When rhombohedral CuGaC4PN3 (R3m) is calculated with PBEsol, the average volume per atom is 21.5 A^3/atom.
When zinc-blende ZnS (uniaxial strain ε = +1% along [110]) is calculated with WC, the average volume per atom is 19.7 A^3/atom. Experimentally, unstrained ZnS (F-43m) has a volume of 19.78 Å³/atom (diffraction).
We ran r²SCAN on tetragonal BaLaAgO4 (I4mm) and found that its average volume per atom is 15.5 A^3/atom.
When FeAsTe (P21/c) (-3% uniaxial strain along [010]) is calculated with HISS, the average volume per atom is 17.2 A^3/atom.
When RhIr2Al4 (R-3m) is calculated with PBEsol, the average volume per atom is 14.7 A^3/atom.
When trigonal Sc2InN3 (P-3m1) (uniaxial strain ε = +1% along [0001]) is calculated with LDA, the average volume per atom is 11.3 A^3/atom.
When yavapaiite-type BaGeP2O8 (C2/m) is calculated with vdW-DF-cx, the average volume per atom is 12.7 A^3/atom. When BaGeP2O8 (C2/m) is measured, the volume is 12.95 Å³/atom (293 K, diffraction).
When chalcopyrite MgSiN2 (under an applied pressure of 20 GPa) is calculated with LDA, the average volume per atom is 9.4 A^3/atom.
We ran HSE06 on monoclinic Ga2Te3 (Cc) and found that its average volume per atom is 32.1 A^3/atom.
When SrMgPd2Zn2 (P-3m1) is calculated with HSE06, the average volume per atom is 20.7 A^3/atom.
We ran PBEsol on hexagonal MgLuZn (P-62m) and found that its average volume per atom is 20.8 A^3/atom.
We ran r2SCAN+D3(BJ) on monoclinic V4Se4BrCl3 (Cm) and found that its average volume per atom is 21.9 A^3/atom.